| formula | space group | case | method | remark | result | measured |
|---|---|---|---|---|---|---|
| Pd4Ni | I4/mmm | - | vdW-DF-cx | - | atomic volume 13.9 Å³/atom | - |
| SnZnSc (010) surface | Pnma | 4.3 Å film | DFT-PBEsol | - | surface energy σ 1.12 J/m2 | - |
| CdCaBaPAs | Cmc2_1 | - | DFT-HSE06 | - | calculated lowest direct bandgap 1.594 eV | - |
| Mg2Ge3O8 | C2/m | - | DFT-r2SCAN | - | electron effective mass 0.34 mₑ | - |
| Sc2Mn2O7 | Fd-3m | Cd substituting for Sc, 1 in 8 | DFT-PBEsol | - | total spin magnetic moment of the cell 23 μB; largest on-site spin moment 2.540 μB | - |
| ZrBi | P4/nmm | - | DFT-r2SCAN | - | atomic volume 25.9 Å³/atom | ZrBi (Cmcm): volume = 24.80 Å³/atom (293 K, diffraction) |
| Ti2Pt3Pd3 | P63/mmc | neutral Pt vacancy, 48-atom cell | r²SCAN+SOC | - | D(E) averaged from about 0.4 eV below to about 0.4 eV above EF 0.365 states/eV per atom | - |
| AlGa2In5N8 | P3m1 | Cd substitutional on In (site 1 of 5), 1 in 20 | DFT-r2SCAN | - | a-axis length 3.389 angstrom; c-axis lattice parameter 22.30 angstrom; mean distance between the dopant and its 4 nearest neighbours 2.202 angstrom; ΔV_atom/V_atom -0.004 % | - |
| VTiSi4 (001) surface | C2/m | 7.1 Å film | DFT-PBEsol | - | workfunction 4.42 eV | - |
| Ta3Sc2C4 | C2/m | - | DFT-r2SCAN | - | a-axis length 10.53 angstrom; lattice parameter b 3.164 angstrom; c-axis lattice parameter 7.884 angstrom; D_calc 9.824 g/cm3; mean distance to the closest neighbouring atom 2.181 angstrom; interaxial angle β in the conventional cell 118.8 ° | - |
| SnMnNa2O4 | P2/m | neutral H interstitial, 32-atom cell | PBEsol+DMFT | - | highest long-lived on-site d-electron moment in the paramagnetic (PM) phase 4.850 μB; maximum instantaneous local moment of a d shell 4.864 μB | - |
| Pd2As3N | P2_1 | - | DFT-r2SCAN | - | D(E) averaged from about 0.4 eV below to about 0.4 eV above EF 0.279 states/eV per atom; alloy formation enthalpy from the Pa-3 parent compounds PdN2 and PdAs2 215.6 meV per atom | - |
| ordered HgSe0.2Te0.8 (010) surface | Cm | 9.1 Å film | DFT-r2SCAN | doubtful: the cells may differ in a second way, such as a distortion that only some of them made, so their differences needn't come from the stated change | surface energy σ 0.12 J/m2 | - |
| Rb2In2As2O | C2/m | - | DFT-HSE06 | - | calculated widest gap in the density of states around EF 1.554 eV; calculated energy separation between the highest filled and lowest empty states 1.554 eV | - |
| Zr6CoSn2 | P-62m | Hf substituting for Zr (13-fold site), 1 in 18 | DFT-r2SCAN | - | a-axis length 7.973 angstrom; c-axis lattice parameter 3.492 angstrom; mean distance between the dopant and its 13 nearest neighbours 3.219 angstrom; ΔV_atom/V_atom -0.228 % | - |
| SnZrTi2Pb4O12 | Fmm2 | - | DFT-PBEsol | - | atomic volume 13.3 Å³/atom | - |